Computed values

With rigid-ion Morse (force field), we obtain for Zn4GeSiO8 (I-4) a bulk modulus B of 137 GPa.
With PBE+U, we obtain for rhombohedral Ni₃Zn₂O₅ (R3̄m, No. 166) (no spin) (remark: doubtful: it includes the strain energy of another functional's geometry) an E − E(FM start) of 2360 meV per Ni atom.
Calculations on PtIn2 (Fm-3m) with PBEsol yield a cell volume per atom of 21.5 Å³ per atom. As measured, it has a volume of 21.37 Å³/atom (diffraction).
Calculations on tetragonal Cr₃W₂Ta₃N₄ (P4mm, No. 99) (at 6 GPa) with LDA yield a near-Fermi-level density of states (DOS, window half-width ≈ 0.4 eV) of 0.380 states/eV per atom.
With HSE06@PBE, we obtain for SrMgOS (R3m) a calculated energy gap of 3.42 eV.
With PBEsol, we obtain for monoclinic GeSi₃C (Cm, No. 8) (+3% biaxial strain in the (001) plane) an a-axis lattice constant of 19.13 Å, a lattice constant b of 3.653 Å, a c of 4.992 Å, a density of 3.346 g/cm³, a mean NN distance of 2.088 Å and a minimum distance from Si to its nearest neighbors of 1.914 Å.
With r2SCAN, we obtain for BaSnO2 (P4mm) (-0.75% biaxial strain in the (001) plane) an energy relative to the unstrained structure of 0.477 meV/atom and a mean biaxial stress (tension positive) of -0.567 GPa.
With PBE, we obtain for monoclinic TaSbO₅ (P2/m, No. 10) (remark: doubtful: it includes the strain energy of another functional's geometry) an E_form of -1.97 eV per atom.
Calculations on rhombohedral CuAl (R3̄m, No. 166) with EAM (force field) yield a cell volume per atom of 13.0 Å³ per atom. As measured, CuAl (C2/m) has a volume of 14.03 Å³/atom (diffraction).
Calculations on orthorhombic SnSiO₄ (Cmmm, No. 65) with PBEsol yield a density of 5.862 g/cm³, a mean NN distance of 1.839 Å, an a-axis lattice constant of 6.276 Å, a lattice constant b of 6.437 Å, a c of 2.956 Å and a mean bond length between the Si site and its 6 nearest neighbours of 1.831 Å.
With HSE06@PBE, we obtain for orthorhombic AlInP₂ (Ima2, No. 46) a calculated energy gap of 2.19 eV. In experiments on Al0.5In0.5P (alloy, F-43m), the smallest direct gap is 2.61 eV (film, 6e+17 carriers per cm³, p-type cladding layer in laser structure, photoreflectance).
With PET-MAD-S 1.6 (machine-learned potential), we obtain for cubic SnGe₅N₈ (F4̄3m, No. 216) (-1.6% uniaxial strain along [001]) an energy relative to the unstrained structure of 1.914 meV/atom and a uniaxial tensile stress (negative in compression) of -3.642 GPa.
Calculations on Sc2InAlO6 (R3) (+2% biaxial strain in the (0001) plane) with PBE yield a hole effective mass (harmonic mean over directions) of 1.195 mₑ, an energy relative to the unstrained structure of 9.899 meV/atom and a mean biaxial stress (tension positive) of 7.104 GPa.
Calculations on trigonal LuYO₃ (P3m1, No. 156) with PBE yield a cell volume per atom of 13.4 Å³ per atom.
With HSE06@PBE, we obtain for defect chalcopyrite cadmium thiogallate (I4̄, No. 82) a calculated lowest direct bandgap of 3.269 eV. Experiment gives it a smallest direct gap of 3.25 eV (thiogallate, 300 K, forbidden transition, optical).
With PBE, we obtain for D023 hafnium trialuminide (I4/mmm, No. 139) a cell volume per atom of 17.2 Å³ per atom.
With PBEsol, we obtain for rhombohedral Zn₄MgSe₅ (R3m, No. 160) (on the lattice of CdZn4Se5) a mean NN distance of 2.465 Å and a mean bond length between the Mg site and its 4 nearest neighbours of 2.546 Å.
With MACE-MPA-0 (machine-learned potential), we obtain for monoclinic Ni₄GeSi₃ (Pm, No. 6) a bulk modulus B of 157 GPa.
Calculations on orthorhombic NbTaN₂ (Pmm2, No. 25) with r2SCAN yield a near-Fermi-level density of states (DOS, window half-width ≈ 0.2 eV) of 0.043 states/eV per atom.
Calculations on rhombohedral SnGeSe₂ (R3̄m, No. 166) (-1.5% biaxial strain in the (11-20) plane) with PBE yield a strain perpendicular to the (112̄0) plane of 0.967 %.
Calculations on rhombohedral CdPbTe₂ (R3̄m, No. 166) with r2SCAN+rVV10 yield a calculated energy gap of 0.00 eV.
With LDA, we obtain for trigonal Se (P3221) (-2% biaxial strain in the (0001) plane) an energy relative to the unstrained structure of 3.591 meV/atom and a mean biaxial stress (tension positive) of -1.056 GPa.
Calculations on cubic AlInNa₂ (F4̄3m, No. 216) with PBEsol yield a frequency of the lowest Γ-point optical mode (negative values denote imaginary frequencies) of 131.8 cm⁻¹.
Calculations on orthorhombic AlGaNP (Pmm2, No. 25) with revTPSS (remark: doubtful) yield a near-Fermi-level density of states (DOS, window half-width ≈ 0.2 eV) of 0.041 states/eV per atom.
Calculations on CdMg4O5 (I-4m2) (-2.4% biaxial strain in the (001) plane, other dimensions held) with LDA yield a CBM effective mass of 0.35 mₑ.
Calculations on trigonal barium zincate (BaZnO₂) (P3₁21, No. 152) with CHGNet 0.3.0 (machine-learned potential) yield a cell volume per atom of 17.6 Å³ per atom. Measurements on it find a volume of 16.84 Å³/atom (diffraction).
Calculations on orthorhombic AuLa (Cmcm, No. 63) with WC (remark: without LO-TO splitting) yield a highest-frequency Γ mode without LO–TO splitting of 132 cm⁻¹.
Calculations on trigonal Al₄Ga₂NAs₅ (P3m1, No. 156) with PET-OMAD-S (machine-learned potential) (remark: without LO-TO splitting) yield a highest-frequency Γ mode without LO–TO splitting of 697 cm⁻¹.
Calculations on Ni2In-type InCu₂ with MACE-MPA-0 (machine-learned potential) yield a cell volume per atom of 15.5 Å³ per atom.
Calculations on an atomically thin sheet of vanadium ditelluride (VTe₂) with PBEsol yield a vacuum work function of 4.57 eV.
With PBE+D3, we obtain for zinc-blende GaAs (F-43m) (+2% biaxial strain in the (110) plane, other dimensions held) a frequency of the lowest Γ-point optical mode (negative values denote imaginary frequencies) of 247.4 cm⁻¹.
Calculations on rock-salt magnesium oxide with PBE+D3(BJ) yield a CBM effective mass of 0.35 mₑ.